Within DFT (PBE), InGaNSb (space group R3m) (under biaxial strain of +2.4% in the (0001) plane) is found to have a density of states N(E) averaged over approximately E_F ± 0.2 eV of 0.199 states/eV per atom.
Within DFT (PBEsol), Ti4Nb4C5 (space group Cm) (under biaxial strain of +1.2% in the (001) plane) is found to have a lattice parameter a of 10.69 Å, a cell length b of 6.224 Å, a c-axis lattice parameter of 6.089 Å, a ρ_calc of 6.258 g/cm³, a mean distance to the closest neighbouring atom of 2.128 Å and a min. Ti–1NN distance of 2.100 Å.
In the lab, unstrained Ta2O5 (Pmmm) shows a volume of 12.73 Å³/atom (diffraction). Within PET-MAD-S 1.6+D3(BJ) (machine-learned potential), tantala (Ta2O5) (space group Cmmm) (under biaxial strain of +1% in the (100) plane) is found to have an average volume per atom of 13.9 Å³/atom.
Fe14CoNi (space group Pm-3m) was studied in DFT (PBE), where its average volume per atom equals 11.5 Å³/atom.
TiTa2Co9 (space group P4/mmm) was studied in PET-OMat-S (machine-learned potential), where its Hill shear modulus equals 110.6 GPa, its aggregate Young's modulus Y (VRH) equals 283.6 GPa, its elastic stiffness coefficient c11 equals 301.6 GPa, its elastic stiffness coefficient c12 equals 175.8 GPa, its elastic stiffness coefficient c13 equals 174.3 GPa and its elastic stiffness coefficient c33 equals 300.2 GPa.
Bi3SbSe6 (space group R3m) was studied in SevenNet-0+D3(BJ) (machine-learned potential) (remark: without LO-TO splitting), where its highest optical phonon frequency at Γ equals 176 cm⁻¹.
Within AM05, InYSb2N4 (space group Pmm2) is found to have a density of states N(E) averaged over approximately E_F ± 0.2 eV of 0.159 states/eV per atom.
Within DFT (PBE), Al2TaNbO8 (space group Cm) (+1.2% biaxial strain in the (010) plane) is found to have a longest O–neighbour distance in the first coordination sphere of 2.226 Å and an out-of-plane strain ε_⊥ for the (010) orientation of -0.779 %.
InAuO (space group Cmme) (-1.5% biaxial strain in the (001) plane) was studied in DFT (PBE), where its lattice parameter a equals 6.307 Å, its cell length b equals 8.343 Å, its c-axis lattice parameter equals 4.900 Å, its ρ_calc equals 8.444 g/cm³, its mean distance to the closest neighbouring atom equals 2.152 Å and its min. In–1NN distance equals 2.390 Å.
As measured, unstrained FeF2 (P42/mnm) has an ordered moment of 4 μB (for Fe, 23 K). rutile iron(II) fluoride (space group P42/mnm) ((001) plane strained biaxially by +2%, remaining dimensions unchanged) was studied in DFT (PBE) (remark: doubtful: it relaxed to a cell whose proportions differ from the given one's by over 8%), where its maximum site-projected spin moment equals 3.520 Bohr magnetons, its E(ε) − E(0) equals 5.358 meV/atom and its average in-plane stress (tensile positive) equals 3.756 GPa.
Ti3Zn (space group Pm-3m) was studied in DFT (PBE) (remark: doubtful), where its Fermi velocity averaged over the Fermi surface equals 1.834 10⁵ m/s.
Within SevenNet-l3i5 (machine-learned potential), α-quartz silica (space group P3221) is found to have an energy difference ΔE with respect to the P6322 phase of 5.38 meV/atom.
Within RPBE, MnFe3 (space group C2/m) is found to have a density of states N(E) averaged over approximately E_F ± 0.4 eV of 1.083 states/eV per atom and a maximum site-projected spin moment of 2.033 Bohr magnetons.
Within DFT (LDA), ordered Ga0.5Al0.5P (space group Cm) is found to have an average volume per atom of 19.8 Å³/atom.
ZrGe2O6 (space group C222) was studied in MACE-MPA-0 (machine-learned potential) (remark: without LO-TO splitting), where its highest optical phonon frequency at Γ equals 871 cm⁻¹.
SbB3N4 (space group Pmm2) (in the unit cell of AlB3N4) was studied in rev-vdW-DF2, where its density of states N(E) averaged over approximately E_F ± 0.2 eV equals 0.352 states/eV per atom.